1. RbBiO$_{2}$ [C2/c]: hybrid DFT (HSE06) computed minimum vertical band gap 3.169 eV
2. Cs2Ba2Cl3Br3 [P-4m2]: DFT (PBE) computed minimum vertical band gap 4.134 eV
3. GaAlN2 [P3m1], +2% uniaxial strain along [11-20], other dimensions held: hybrid DFT (HSE06) computed minimum vertical band gap 4.033 eV
4. InAlSb$_{2}$ [P3m1]: HSE06@PBE computed minimum vertical band gap 0.989 eV
5. 3C-silicon carbide, +1.5% uniaxial strain along [110]: DFT (PBE) computed minimum vertical band gap 4.397 eV [lab value: unstrained SiC (cubic, F-43m): smallest direct gap = 6.0 eV (300 K)]
6. calcium fluoride [Pmc2$_{1}$], +2.25% shear strain between [100] and [010]: GW (G0W0@PBE) computed minimum vertical band gap 10.37 eV [lab value: unstrained CaF2 (fluorite, Fm-3m): smallest direct gap = 11.7 eV (single crystal, Γ15-Γ1 interband transition, above exciton peak, reflection spectra)]
7. inverse perovskite Ba3PbO [Pm-3m]: B3LYP computed minimum vertical band gap 0.476 eV
8. Ga$_{5}$P$_{2}$As$_{3}$ [R3m]: TPSS computed minimum vertical band gap 1.052 eV [lab value: GaAs0.6P0.4 (alloy, F-43m): band gap = 1.91 eV (300 K)]